Simulation summary

Compound, Method, Calculated band gap [eV], measured
CuAu-ordered CuInS₂, B1WC, 1.02, "CuInS2 (chalcopyrite, I-42d): band gap = 1.53 eV (single crystal, 300 K, spectroscopic ellipsometry)"